DFT results

Calculations on CoAl3 (space group Cmcm) with PBEsol+DMFT yield a calculated energy gap of 0.00 eV.
Measurements on MgCO3 (R-3c) find a thermal conductivity of 7.95 W/(m K) (polycrystal, 99% dense, 308 K, measured on a machined disk). Measurements on unstrained MgCO3 (magnesite, R-3c) find a thermal conductivity of 5.83 W/(m K) (polycrystal, 298 K). With GGA-PBEsol, we obtain for magnesium carbonate (space group P321) (uniaxial strain ε = +1% along [0001]) a wavenumber of the lowest-lying optical phonon at the Brillouin zone centre (negative if imaginary) of 125.0 cm^-1, an orientation-averaged phonon thermal conductivity at room temperature of 8.617 W/(m K), a 300 K lattice thermal conductivity (LTC) transverse to the c axis of 9.057 W/(m K), a c-axis lattice thermal conductivity at room temperature of 7.737 W/(m K) and an average κL at room temperature (isotopically pure) of 8.701 W/(m K).
With GGA-PBEsol, we obtain for GaAl2BP4 (space group P3m1) an atomic volume of 18.1 Å^3/atom.
Calculations on Mg3HgTe4 (space group P-43m) (under 2 GPa) with HSE06 hybrid DFT yield a lattice parameter a of 6.385 Å, a ρ_calc of 5.001 g/cm³, an average nearest-neighbor distance of 2.758 Å, a shortest Mg–neighbor distance in the first coordination shell of 2.751 Å, a longest Mg bond length in the first coordination shell of 2.751 Å and a volumetric change of -4.667 %.
Calculations on Ti4GeSi7 (space group P4mm) with r2SCAN+SOC yield an electronic density of states near the Fermi level (within about 0.4 eV) of 0.707 states/eV per atom.
Calculations on SnTiSSe3 (space group P3m1) with DFT-LDA yield a calculated energy gap of 0.00 eV.
Calculations on BaCaCu4Si4 (space group Cmmm) with GGA-PBEsol yield a Debye temperature from elastic wave velocities of 397.2 K.
With BEEF-vdW, we obtain for cubic antiperovskite Sr3GeO (space group Pm-3m) (remark: without LO-TO splitting) a maximum zone-center phonon frequency (no LO-TO splitting) of 269 cm^-1.